Computed values

When Ti3Mo2Cu (P4/mmm) is calculated with optPBE-vdW, the E$_{form}$ is -0.11 eV atom⁻¹.

We ran r2SCAN on ZnTe (F-43m) and found that its a-axis lattice constant is 6.113 angstrom, its crystallographic density D$_{x}$ is 5.612 g/cc, its average nearest-neighbor distance is 2.647 angstrom and its mean separation ⟨d⟩ between zinc and its 4 closest neighbors is 2.647 angstrom. When it is measured, a = 6.101 Å (powder, X-ray diffraction) and the density is 5.67 g/cm³ (cubic, single crystal).

We ran PBEsol on HfZrAuAg (P4mm, tetragonal) and found that its DOS near E$_{F}$ (about ±0.2 eV) is 0.524 states/eV per atom, its mean carrier speed at the Fermi energy is 4.827 10⁵ m/s, its Voigt–Reuss–Hill shear modulus is 61.23 GPa, its E$_{VRH}$ is 160.2 GPa, its elastic constant C$_{11}$ is 186.1 GPa and its elastic constant C$_{12}$ is 117.5 GPa.

When Ba$_{2}$NiPdO$_{6}$ (P3m1, trigonal) is calculated with PBEsol+U, the volume is 13.8 Å3/atom.